Calculated properties

crystal; symmetry; case; theory; remark; result; lab value
alpha-Sc; -; -; r2SCAN+rVV10; -; local spin moment on Sc 0.45 Bohr magnetons; -
monoclinic KLuW₂O₈; -; -; HSEsol; -; computed smallest direct gap 5.09 eV; -
wurtzite MgTe; P6₃mc, #186; -; MACE-MPA-0 (a learned potential that was trained on PBE), at its own relaxed structure and not DFT's; -; ΔEf -0.9 eV atom⁻¹; formation enthalpy = -209.3 kJ/mol (wurtzite, 298 K)
hcp Tc; -; -; B3LYP; -; Debye temperature (ΘD) 447 K; Debye temperature = 454 K (compiled low-temperature limit)
B2 RuGa; Pm3̄m, #221; -; SCAN; -; ΔEf -0.3 eV atom⁻¹; formation enthalpy = -70.8 kJ/mol, or -0.367 eV per atom (give or take 0.024, by direct synthesis calorimetry)
K₄Nb₆O₁₇; Pna2₁, #33; -; GGA-PBEsol; -; ΔEf -2.6 eV atom⁻¹; -
bertrandite Be₄Si₂O₇(OH)₂; -; -; r2SCAN+D4, Reuss's bound, as under hydrostatic pressure; -; K0 73 GPa; bulk modulus = 70 GPa (bertrandite, single crystal, isothermal, static compression)
Y₂C electride; -; -; B3LYP; -; net magnetization 0.0 μB/atom; -
Fe₂SiO₄ olivine; -; -; HSEsol; in its own antiferromagnetic order; net magnetization 0.0 μB/atom; -
rock-salt SnTe; -; -; PBE0; "negative for an imaginary frequency, so the structure is unstable in this method; without LO-TO splitting"; maximum zone-center phonon frequency (no LO-TO splitting) -65 cm^-1; zone-centre TO phonon = 3.2 meV (rock salt, 4 K)
Ni₃S₂; R32, #155; -; BLYP; -; "longitudinal velocity of sound 5.43 km s⁻¹; S-wave velocity VS 2.89 km s⁻¹; Debye temperature (ΘD) 394 K"; -
Ca₁₂Al₁₄O₃₃; I4̄, #82; r2SCAN-optimized structure; GLLB-SC; -; computed smallest direct gap 5.64 eV; Ca12Al14O33 (I-43d): band gap = 7.0 eV (stoichiometric insulating C12A7, approximate)
Heusler Cu₂MnIn; -; -; PBE0; -; mean atomic volume 15 Å³/atom; volume = 14.80 Å³/atom (diffraction)
Er₃Al₅O₁₂; Ia3̄d, #230; -; revPBE+D3; -; ΔEf -3.3 eV atom⁻¹; -
rock-salt ZrN; -; -; HSE06+D3; -; mean atomic volume 12 Å³/atom; volume = 11.99 Å³/atom (diffraction)
rhombohedral TiF₃; -; -; LDA; -; computed Eg 0.0 eV; -
Heusler Ni2TiGa; Fm-3m; -; HSE; -; net magnetization 0.2 μB/atom; -
FeB-type ThSi; -; -; PET-OMat (a learned potential that was trained on PBE), at its own relaxed structure and not DFT's; -; ΔEf -0.7 eV atom⁻¹; formation enthalpy = -126 kJ/mol (298 K)
GaMo₄S₈; F4̄3m, #216; -; rVV10; -; length of lattice vector a 9.880 Å; a = 9.74 Å (diffraction)
InI; Cmcm, #63; -; r2SCAN+D4; -; static k value 47; static permittivity = 25.7
ZrSi₂; Cmcm, #63; -; OFR2; -; ΔEf -0.7 eV atom⁻¹; formation enthalpy = -159 kJ/mol, or -0.549 eV/atom (C49, 298 K)
monoclinic ZrO2; P21/c; -; vdW-DF-cx; -; "C33 214 GPa; C44 91.0 GPa; C66 133 GPa"; -
Pd2TiIn; Fm-3m; -; optB86b-vdW; -; ΔEf -0.6 eV atom⁻¹; -
Cs₂W₃O₉(TeO₃); P6₃, #173; -; B3LYP; -; static k value 20; -